Compound; Symmetry; Case; measured; Method; Remark; Result
SnGeO4; Cmmm; -; -; rigid-ion Morse (force field); -; mean atomic volume 11 A^3/atom
Cs2Ge2Br3I3; Cm; -3.6% biaxial strain in the (001) plane; -; GW (G₀W₀@PBE); -; computed lowest direct bandgap 0.411 eV
WNbSe4; P-6m2; -; -; GGA-PBE; -; density of states within about 0.2 eV of the Fermi energy 0.460 states/eV per atom
CoPd; C2/m; -; CoPd (phase not stated): saturation moment per atom 1.16 μB; AM05; -; net magnetization 1.1 μ_B/atom
Li2NbOsO6; R3; -; -; SevenNet-0 (machine-learned potential); -; "polycrystalline shear modulus in the Voigt-Reuss-Hill approximation 64.72 GPa; VRH-averaged elastic modulus E 163.5 GPa; elastic modulus C11 187.3 GPa; elastic modulus C12 55.34 GPa; elastic modulus C13 88.69 GPa; elastic modulus C33 202.3 GPa"
Si2GeO6; C222; -1% biaxial strain in the (001) plane; -; GGA-PBE; doubtful; hole effective mass mh* harmonically averaged over directions 2.721 m0
Zr3TiN4; P4/mmm; +1.5% biaxial strain in the (001) plane, other dimensions held; -; PET-MAD-S 1.6 (machine-learned potential); -; softest optical mode frequency at q = 0 (negative if unstable) 119.8 cm⁻¹
LaIr3GeSi; P6/mmm; -; -; GGA-PBEsol; -; mean atomic volume 17 A^3/atom
MgBeO2; P3m1; +1.5% uniaxial strain along [1-100], other dimensions held; -; SevenNet-0 (machine-learned potential); -; "strain energy Es 1.217 meV/atom; uniaxial stress σ (positive in tension) 2.609 GPa"
Zr3TiSi4; Pm; -1% uniaxial strain along [010]; -; r²SCAN; -; "longest Si–X distance (X = first-shell neighbor) 2.963 angstrom; average transverse strain 0.288 %"
MgSnO2; P4/nmm; -; -; rev-vdW-DF2; -; mean atomic volume 15 A^3/atom
SbInSe2Te; -; 2D sheet, +0.5% biaxial strain in its plane; -; PBE+D3; doubtful; CBM depth below vacuum 5.0 eV
MgAl2S2Se2; I41md; -; -; GGA-PBEsol; -; E_form -1.1 eV per atom
Ga3P2As; I-4m2; -; -; PBE0; -; computed lowest direct bandgap 2.881 eV
marcasite-type RuSb2; Pnnm; +2.4% biaxial strain in the (001) plane, other dimensions held; -; PET-MAD-S 1.6+D3(BJ) (machine-learned potential); without LO-TO splitting; top zone-centre optical mode 220 cm⁻¹
RuCoSi4; P4/mmm; at 4 GPa; -; GGA-PBE; -; dilatation ΔV/V -2.220 %
ZnTe; F-43m; -; band gap 2.25 eV (zinc blende); GGA-PBE; -; computed bandgap 1.1 eV
lonsdaleite silicon; -; -; optical gap 1.2 eV (4H, single crystal); HSE; -; computed bandgap 1.0 eV
Sb2Se2Te; R3m; -; a = 4.112, c = 29.495 Å (diffraction); PBE+D3(BJ); -; "length of lattice vector a 4.107 angstrom; c-axis lattice parameter 28.61 angstrom; ρ 6.308 g cm⁻³; average nearest-neighbor distance 2.909 angstrom; d_min(Sb–first shell) 2.823 angstrom; longest Sb–X distance (X = first-shell neighbor) 3.007 angstrom"
Sc2GaAlO6; Cm; -; -; GGA-PBEsol; -; average electron effective mass 0.57 m0
GdPtBi; P4_2/mmc; -; -; GGA-PBEsol; -; mean atomic volume 26 A^3/atom
Li3BiNi2O6; C2/m; -; -; PBE+U; -; E_form -1.7 eV per atom
Rb2TaNbS6; Fm-3m; on the lattice of K2TaNbS6; -; PET-MAD-S 1.6+D3(BJ) (machine-learned potential); -; softest optical mode frequency at q = 0 (negative if unstable) -77.18 cm⁻¹
layered perovskite Sr2MoO4; I4/mmm; at 4 GPa; -; GGA-PBE; -; mean atomic volume 14 A^3/atom